Computed values

Q: What does PET-OMat-S (machine-learned potential) give for trigonal KGeAs in P3m1?
A: The elastic stiffness coefficient c44 is 16.13 GPa, the Voigt-Reuss-Hill Poisson ratio ν_VRH is 0.250, the isotropic aggregate V_P is 3.750 km s⁻¹, the transverse elastic wave velocity in the polycrystal is 2.166 km s⁻¹ and the Debye temperature Θ_D from the average sound velocity is 234.7 K.

Task: estimate the PET-OMat-S (machine-learned potential) result for trigonal SrLaPt2As2 in P-3m1.
Answer: elastic stiffness coefficient c44 26.91 GPa, Voigt-Reuss-Hill Poisson ratio ν_VRH 0.330, isotropic aggregate V_P 3.724 km s⁻¹, transverse elastic wave velocity in the polycrystal 1.875 km s⁻¹ and Debye temperature Θ_D from the average sound velocity 218.3 K

Q: What does SevenNet-0 (machine-learned potential) give for rhombohedral Fe5Al2 in R-3m?
A: The elastic stiffness coefficient c44 is 49.36 GPa, the Voigt-Reuss-Hill Poisson ratio ν_VRH is 0.334, the isotropic aggregate V_P is 5.655 km s⁻¹, the transverse elastic wave velocity in the polycrystal is 2.825 km s⁻¹ and the Debye temperature Θ_D from the average sound velocity is 412.4 K.

Task: estimate the PET-OMat-S (machine-learned potential) result for YAlO3 in R-3.
Answer: elastic stiffness coefficient c44 115.3 GPa, Voigt-Reuss-Hill Poisson ratio ν_VRH 0.267, isotropic aggregate V_P 7.885 km s⁻¹, transverse elastic wave velocity in the polycrystal 4.446 km s⁻¹ and Debye temperature Θ_D from the average sound velocity 652.2 K
Experiment gives YAlO3 (Pnma) a longitudinal speed of sound of 8.13 km/s (at room temperature, from the elastic moduli and density). Experiment gives YAlO3 (perovskite structure, Pnma) a transverse speed of sound of 4.57 km/s (polycrystal).

Q: What does MACE-MPA-0 (machine-learned potential) give for Mg2TiGa in P4/mmm?
A: The elastic stiffness coefficient c44 is 63.11 GPa, the Voigt-Reuss-Hill Poisson ratio ν_VRH is 0.223, the isotropic aggregate V_P is 5.756 km s⁻¹, the transverse elastic wave velocity in the polycrystal is 3.436 km s⁻¹ and the Debye temperature Θ_D from the average sound velocity is 431.6 K.

Task: estimate the PET-MAD-S 1.6+D3(BJ) (machine-learned potential) result for Cd2Al2S2Se3 in P-3m1.
Answer: elastic stiffness coefficient c44 14.47 GPa and Voigt-Reuss-Hill Poisson ratio ν_VRH 0.293

Q: What does SevenNet-l3i5 (machine-learned potential) give for tetragonal LaAgIn5 in P4/mmm?
A: The elastic stiffness coefficient c44 is 8.16 GPa, the Voigt-Reuss-Hill Poisson ratio ν_VRH is 0.411, the isotropic aggregate V_P is 2.924 km s⁻¹, the transverse elastic wave velocity in the polycrystal is 1.135 km s⁻¹ and the Debye temperature Θ_D from the average sound velocity is 128.7 K.

Task: estimate the PET-OMat-S (machine-learned potential) result for Y2AuCu3 in P4mm.
Answer: elastic stiffness coefficient c44 16.18 GPa, Voigt-Reuss-Hill Poisson ratio ν_VRH 0.366, isotropic aggregate V_P 3.795 km s⁻¹, transverse elastic wave velocity in the polycrystal 1.744 km s⁻¹ and Debye temperature Θ_D from the average sound velocity 220.6 K

Task: estimate the PET-OMat-S (machine-learned potential) result for tetragonal NbNiSi2 in P4/nmm.
Answer: elastic stiffness coefficient c44 119.1 GPa, Voigt-Reuss-Hill Poisson ratio ν_VRH 0.265, isotropic aggregate V_P 6.886 km s⁻¹, transverse elastic wave velocity in the polycrystal 3.893 km s⁻¹ and Debye temperature Θ_D from the average sound velocity 535.5 K

Task: estimate the LDA result for trigonal PbAg2Se2 in P-3m1.
Answer: elastic stiffness coefficient c44 25.60 GPa, Voigt-Reuss-Hill Poisson ratio ν_VRH 0.376, isotropic aggregate V_P 3.404 km s⁻¹, transverse elastic wave velocity in the polycrystal 1.516 km s⁻¹ and Debye temperature Θ_D from the average sound velocity 178.4 K

Task: estimate the MACE-MPA-0+D3(BJ) (machine-learned potential) result for rhombohedral SrZn2TeO6 in R-3.
Answer: elastic stiffness coefficient c44 32.97 GPa, Voigt-Reuss-Hill Poisson ratio ν_VRH 0.320, isotropic aggregate V_P 5.503 km s⁻¹, transverse elastic wave velocity in the polycrystal 2.831 km s⁻¹ and Debye temperature Θ_D from the average sound velocity 391.8 K

Task: estimate the EAM (force field) result for tetragonal TaWMo3 in I4mm.
Answer: elastic stiffness coefficient c44 114.9 GPa, Voigt-Reuss-Hill Poisson ratio ν_VRH 0.311, isotropic aggregate V_P 5.567 km s⁻¹, transverse elastic wave velocity in the polycrystal 2.917 km s⁻¹ and Debye temperature Θ_D from the average sound velocity 384.5 K